Simulation summary

1. calcium tin sulfide (CaSn2S3) [I4/mmm]: r2SCAN calculated band gap 0.35 eV
2. titanium lead germanide (Ti8PbGe3) [Imm2]: HSE06 calculated band gap 0.00 eV
3. copper chromium sulfide (Cu2CrS4) [P-42m], (001) biaxial strain, ε = +1%: HSE06 calculated band gap 1.14 eV
4. Ca3SnGe2Te6 [P1]: OFR2 calculated band gap 0.76 eV
5. titanium selenide (TiSe2) [P6_3mc], (0001) biaxial strain, ε = -1.6%: rVV10 calculated band gap 0.00 eV [measured: unstrained TiSe2 (1T, normal state (1x1x1), P-3m1): band gap = 0.08 eV (300 K, ARPES)]
6. scandium indium aluminum nitride (ScIn3AlN5) [R3m], +3% strain along [1-100], no Poisson relaxation: DD-RSH-CAM calculated band gap 1.47 eV
7. Co2Pt8ZnCd intermetallic [I4/mmm]: HSE06 calculated band gap 0.00 eV
8. titanium fluoride (TiF) [R-3m]: HISS calculated band gap 0.00 eV
9. Ge2ZrTiO8 [Imm2]: HSE06 calculated band gap 3.44 eV
10. Ir2RhCu [Pmm2], on the lattice of Ir2RhPt: HSE06 calculated band gap 0.00 eV
11. barium indium phosphide (BaIn2P2) [R-3m]: r2SCAN calculated band gap 0.42 eV
12. YSc2Ga2N5 [I4/mmm]: RS-DDH calculated band gap 0.93 eV
13. GaSSeTl [C2/m], uniaxial [100] strain of +3%: r2SCAN+rVV10 calculated band gap 0.67 eV
14. potassium rubidium lithium telluride (KRbLi2Te2) [P4mm]: HSE06 calculated band gap 3.15 eV
15. bismuth gallium aluminum arsenide (BiGa2Al3As6) [P3m1], fixed InGa2Al3As6 cell: PBEsol calculated band gap 0.20 eV
16. Ir2CoNi intermetallic [C2/m], uniaxial [100] strain of +1.5%: HSE06 calculated band gap 0.00 eV
17. rubidium potassium sodium sulfide (RbK3Na4S4) [I4mm], shear strain of +5.4% between the [100] and [001] directions: HSE06 calculated band gap 3.48 eV
18. InAl2GaO6 [Cm]: GW (G₀W₀@HSE06) calculated band gap 5.61 eV
19. lithium calcium cadmium telluride (Li2CaCd2Te4) [C2/m]: HSE06 calculated band gap 2.08 eV
20. PtS4Se2Sn2 [C2/m]: rev-vdW-DF2 (remark: doubtful: the gap is so narrow that the bands may be crossed or inverted) calculated band gap 0.14 eV
21. W2GaC [P63/mmc], at 1.5 GPa: HSE12 calculated band gap 0.00 eV
22. Ag3LiSSe3Ti [R3m]: PBEsol calculated band gap 1.27 eV
23. wurtzite AlN [P63mc], -1.5% biaxial strain in the (11-20) plane: TASK calculated band gap 5.97 eV [measured: unstrained AlN (hexagonal, P63mc): band gap = 6.28 eV (0 K)]
24. CdZn3Se4 [Pmm2]: MN15 calculated band gap 3.19 eV [measured: CdZn3Se4 (alloy, F-43m): band gap = 2.46 eV (film, 15 K, photoluminescence)]